Simulation summary

- TiTaNbC3 (space group I4mm), (001) biaxial strain, ε = -1.6%: GGA-PBEsol density of states within about 0.2 eV of the Fermi energy 0.319 states/eV per atom, energy relative to the unstrained structure 13.83 meV per atom, average in-plane stress (tensile positive) -13.44 GPa
- Ni2ZnPb (space group Fm-3m), with the lattice vectors of Ni2ZnGe: revPBE density of states within about 0.2 eV of the Fermi energy 0.405 states/eV per atom, mean magnitude of the group velocity on the Fermi surface 7.721 10⁵ m/s, highest spin magnetic moment among all atomic sites 0.000 Bohr magnetons
- Hg3Sb2 (space group Pn-3m), with the lattice vectors of Cd3Sb2: GGA-PBEsol (remark: doubtful) density of states within about 0.2 eV of the Fermi energy 0.430 states/eV per atom
- ordered Si0.5Ge0.5 (space group I-4m2): GGA-PBE density of states within about 0.2 eV of the Fermi energy 0.373 states/eV per atom, mean magnitude of the group velocity on the Fermi surface 13.10 10⁵ m/s
- ordered Ta0.5Nb0.5Co2 (space group F-43m), FM ordering: AM05 density of states within about 0.2 eV of the Fermi energy 1.460 states/eV per atom, spin polarization around the Fermi energy -9.83 %
- Ga2NAs (space group P3m1): GGA-PBEsol density of states within about 0.2 eV of the Fermi energy 0.139 states/eV per atom
- MnFe (space group P4/mmm): GGA-PBE (remark: doubtful) density of states within about 0.2 eV of the Fermi energy 1.452 states/eV per atom, mean magnitude of the group velocity on the Fermi surface 3.309 10⁵ m/s
- Au (space group Fm-3m): DFT-LDA density of states within about 0.2 eV of the Fermi energy 0.280 states/eV per atom, mean magnitude of the group velocity on the Fermi surface 13.46 10⁵ m/s
- Ag6GaSb (space group P-6m2): rev-vdW-DF2 density of states within about 0.2 eV of the Fermi energy 0.274 states/eV per atom
- TaNbVN3 (space group P3m1), +2% strain along [1-100], no Poisson relaxation: MS2 density of states within about 0.2 eV of the Fermi energy 0.091 states/eV per atom
- Heusler MnPd2Ge: TPSS density of states within about 0.2 eV of the Fermi energy 0.470 states/eV per atom, mean magnitude of the group velocity on the Fermi surface 5.943 10⁵ m/s, spin polarization around the Fermi energy -9.94 %, highest spin magnetic moment among all atomic sites 3.788 Bohr magnetons
- ordered Hf0.5Zr0.5NbN2 (space group Pmm2): r2SCAN+rVV10 density of states within about 0.2 eV of the Fermi energy 0.416 states/eV per atom
- Pd (space group Fm-3m): r²SCAN density of states within about 0.2 eV of the Fermi energy 2.130 states/eV per atom, mean magnitude of the group velocity on the Fermi surface 2.821 10⁵ m/s
- BaHfH6 (space group C2/m): DFT-LDA density of states within about 0.2 eV of the Fermi energy 0.027 states/eV per atom
- MoOS (space group P4/nmm): WC density of states within about 0.2 eV of the Fermi energy 0.582 states/eV per atom
- Mn (space group Im-3m): MS2 density of states within about 0.2 eV of the Fermi energy 1.517 states/eV per atom, mean magnitude of the group velocity on the Fermi surface 4.302 10⁵ m/s, highest spin magnetic moment among all atomic sites 0.000 Bohr magnetons; vs experiment: Mn (I-43m): ordered moment = 0.2 μB (for Mn)
- ordered TiS0.5Se1.5 (space group P3m1): r2SCAN+rVV10 (remark: doubtful) density of states within about 0.2 eV of the Fermi energy 0.181 states/eV per atom
- Mn6Cu2CO (space group P4/mmm): DFT-LDA density of states within about 0.2 eV of the Fermi energy 0.950 states/eV per atom, spin polarization around the Fermi energy -21.47 %, highest spin magnetic moment among all atomic sites 2.874 Bohr magnetons
- PdAg4Cd2In (space group R-3m), under an applied pressure of 6 GPa: GGA-PBEsol density of states within about 0.2 eV of the Fermi energy 0.276 states/eV per atom
- W3Mo4 (space group R3m), uniaxial strain ε = -0.75% along [0001]: GGA-PBE density of states within about 0.2 eV of the Fermi energy 0.547 states/eV per atom
- cubic perovskite BaRuO3 (space group Pm-3m): GGA-PBEsol density of states within about 0.2 eV of the Fermi energy 0.703 states/eV per atom, spin polarization around the Fermi energy 3.79 %, highest spin magnetic moment among all atomic sites 0.782 Bohr magnetons
- face-centered cubic Co: r²SCAN density of states within about 0.2 eV of the Fermi energy 0.648 states/eV per atom, mean magnitude of the group velocity on the Fermi surface 5.397 10⁵ m/s, spin polarization around the Fermi energy -60.68 %, highest spin magnetic moment among all atomic sites 1.904 Bohr magnetons; vs experiment: Co (cubic close-packed (fcc), nanocrystalline, Fm-3m): ordered moment = 1.8 μB (film, 21.6 nm, for Co, 300 K, SQUID magnetometry)
- body-centered cubic Ta: GGA-PBE density of states within about 0.2 eV of the Fermi energy 1.304 states/eV per atom, mean magnitude of the group velocity on the Fermi surface 6.115 10⁵ m/s
- Cu6GaSn (space group Pmm2), +1.6% equibiaxial strain in (001), other strain components zero: GGA-PBEsol (remark: doubtful: the k-mesh, or the interpolation on it, may be too coarse) density of states within about 0.2 eV of the Fermi energy 0.294 states/eV per atom
- ordered Zr0.5Ti0.5 (space group Pm-3m), under an applied pressure of 15 GPa: DFT-LDA density of states within about 0.2 eV of the Fermi energy 1.661 states/eV per atom, mean magnitude of the group velocity on the Fermi surface 3.774 10⁵ m/s
- TiCo2Al (space group P4/mmm): RPBE density of states within about 0.2 eV of the Fermi energy 0.431 states/eV per atom, mean magnitude of the group velocity on the Fermi surface 3.336 10⁵ m/s, spin polarization around the Fermi energy 68.05 %, highest spin magnetic moment among all atomic sites 0.605 Bohr magnetons; vs experiment: TiCo2Al (Fm-3m): ordered moment = 0.35 μB (for Co)
- EuSrVO4 (space group I4mm), uniaxial strain ε = -1% along [100]: GGA-PBEsol (remark: doubtful) density of states within about 0.2 eV of the Fermi energy 0.772 states/eV per atom, spin polarization around the Fermi energy 90.92 %
- WReO6 (space group P4/mmm), +3% strain along [001], no Poisson relaxation: DFT-LDA density of states within about 0.2 eV of the Fermi energy 0.173 states/eV per atom
- HfSnSe4, freestanding sheet, with the lattice vectors of HfSnS4: GGA-PBEsol (remark: doubtful) density of states within about 0.2 eV of the Fermi energy 0.198 states/eV per atom
- CuO (space group F-43m): GGA-PBE density of states within about 0.2 eV of the Fermi energy 1.206 states/eV per atom, mean magnitude of the group velocity on the Fermi surface 2.730 10⁵ m/s
- MgCu6Zn (space group P4/mmm): DFT-LDA density of states within about 0.2 eV of the Fermi energy 0.287 states/eV per atom
- TiHf2NbSi4 (space group Pmmm): WC density of states within about 0.2 eV of the Fermi energy 0.519 states/eV per atom